| Crystal | Space group | Case | Theory | Remark | Result | experiment |
|---|---|---|---|---|---|---|
| Ti3Ni2 | P4/mmm | (110) surface, 8.4 Å film | PET-MAD-S 1.6 (machine-learned potential) | - | surface energy σ 1.8 J m-2 | - |
| tetragonal molybdenum monophosphide(110) surface | I41md | t_film = 6.8 Å | PET-MAD-S 1.6 (machine-learned potential) | - | surface energy σ 2.0 J m-2 | - |
| monoclinic Cd3Sn4HgTe8 | C2/m | Pb on the Sn site (site 1 of 2), sublattice concentration 1/8 | TM | - | mean density of states in a window of roughly ±0.4 eV centred on EF 0.300 states/eV per atom | - |
| orthorhombic In3GaP2Sb2 | Amm2 | - | PET-MAD-S 1.6+D3(BJ) (machine-learned potential) | - | G_VRH 26.12 GPa; VRH Young's modulus 67.74 GPa; maximum zone-centre vibrational frequency of the computational cell 308.9 cm-1; Poisson's ratio (Voigt–Reuss–Hill average) 0.297; Vickers hardness predicted by an empirical model 3.944 GPa; polycrystalline P-wave velocity 4.128 km s⁻¹ | - |
| orthorhombic Cs2Cu2SSe | Amm2 | neutral S monovacancy, pure-element reservoirs, 36-atom supercell | r²SCAN | - | energy of formation 3.8 eV | - |
| tetragonal La2RhPt3Si4 | P-4m2 | - | r²SCAN | doubtful: the average over energy may be far from the value at the Fermi level itself, and can even change the other way | mean density of states in a window of roughly ±0.4 eV centred on EF 0.486 states/eV per atom | - |
| trigonal FeIr2 | P-3m1 | Ru on the Fe site, sublattice concentration 1/9 | HSE | - | substitution energy E_sub 0.2 eV | - |
| orthorhombic CsAgCl2(001) surface | - | t_film = 11.1 Å | revTPSS | - | computed energy band gap 2.9 eV | bulk CsAgCl2 (Cmcm): band gap = 4.17 eV (powder, UV-vis absorption) |
| rhombohedral Cu3Al4(11-20) surface | R-3m | t_film = 5.6 Å | HSE | - | mean density of states in a window of roughly ±0.2 eV centred on EF 0.292 states/eV per atom | - |
| monoclinic Hf4NbCN4 | Cm | neutral Nb on the Hf site (site 4 of 4), pure-element reservoirs, 30-atom supercell | MS-PBEl | doubtful: it includes the strain energy of another functional's geometry | energy of formation 1.2 eV | - |
| monoclinic YCuSTe(100) surface | P21/c | t_film = 12.4 Å | HSE | - | EA 3.6 eV | - |
| Co3AuSn2 | P-3m1 | - | MACE-MPA-0 (machine-learned potential) | - | atomic volume 15 Å³ per atom | - |
| trigonal RuCoCu(10-10) surface | P-3m1 | t_film = 8.9 Å | HSE | - | magnetic moment 1.1 μB per atom | - |
| tetragonal Ca8BiSb5 | I-4 | In on the Sb site (site 1 of 2), sublattice concentration 1/10 | SCAN | - | mean density of states in a window of roughly ±0.4 eV centred on EF 0.280 states/eV per atom | - |
| trigonal CsYMnBr6(11-20) surface | P312 | t_film = 3.5 Å | HSE | - | E_vac − E_VBM 6.8 eV | - |
| cubic TiNb2Mo(110) surface | F-43m | t_film = 4.5 Å | r²SCAN | - | surface energy σ 2.3 J m-2 | - |